Calculated properties

## Sr2AlNbO6 [No. 123]
DFT (PBE) results
enthalpy of formation: -3.1 eV atom⁻¹

## La2NiIn5Ga5 [No. 119]
DFT (PBE) results
enthalpy of formation: -0.3 eV atom⁻¹

## Ta3Hf4TiSi8 [No. 25]
PET-OMat-S (machine-learned potential) results
enthalpy of formation: -0.4 eV atom⁻¹

## ZnTe [No. 186]
DFT (PBEsol) results
enthalpy of formation: -0.4 eV atom⁻¹
lab value: ZnTe (F-43m): formation enthalpy -117.57 kJ/mol, or -0.60927 eV/atom

## ordered PbGe0.5Sn0.5 [No. 156]
DFT (PBEsol) results
remark: doubtful: it includes the strain energy of another functional's geometry
enthalpy of formation: 0.3 eV atom⁻¹

## K3TaNb2O9 [No. 123]
DFT (PBEsol) results
enthalpy of formation: -2.7 eV atom⁻¹

## Y2GeSiO7 [No. 8]
WC results
remark: doubtful: it includes the strain energy of another functional's geometry
enthalpy of formation: -3.0 eV atom⁻¹

## NbTe4 [No. 124]
PW91 results
enthalpy of formation: -0.3 eV atom⁻¹

## wurtzite CuBr
PBE+D3(BJ) results
enthalpy of formation: -0.3 eV atom⁻¹
lab value: CuBr (A): formation enthalpy -25 kcal/mol (298 K)

## NbCrN2 [No. 25]
PET-OMat-S (machine-learned potential) results
enthalpy of formation: -0.7 eV atom⁻¹

## Rb2TaNbO6 [P4/mmm]
DFT (PBEsol) results
enthalpy of formation: -2.6 eV atom⁻¹

## w-BN
PET-OMAD-S (machine-learned potential) results
remark: doubtful: it includes the strain energy of another functional's geometry
enthalpy of formation: -1.4 eV atom⁻¹
lab value: formation enthalpy -1.364 eV/atom (powder, 298.15 K, fluorine bomb calorimetry)